First-principles data

wurtzite boron nitride, -2.4% uniaxial deformation along [11-20] / GW (G0W0@PBE) / calculated minimum direct energy gap: 10.12 eV; vs expt.: BN (hexagonal layered, P63/mmc): smallest direct gap 6.36 eV (film, 300 K, photocurrent excitation spectroscopy)
Y3TaO7 (Cmcm), 16 GPa / SCAN / calculated minimum direct energy gap: 3.905 eV
Al2BN3 (P3m1), 6 GPa / HSE06@PBE / calculated minimum direct energy gap: 6.187 eV
Ge7Si5 (P3m1), +3% (10-10) biaxial strain, out-of-plane dimension fixed / DFT (r2SCAN) (remark: doubtful: the gap is so narrow that the bands may be crossed or inverted) / calculated minimum direct energy gap: 0.351 eV
BePb4SSe4 (I4mm) / r²SCAN+rVV10 / calculated minimum direct energy gap: 0.960 eV
Li8PtO6 (R-3), 5 GPa / HSE06@PBE / calculated minimum direct energy gap: 4.102 eV
rock-salt barium telluride (Fm-3m) / B3PW91 / calculated minimum direct energy gap: 3.032 eV
Cd2TeS (P-4m2) / DFT (r2SCAN) / calculated minimum direct energy gap: 0.998 eV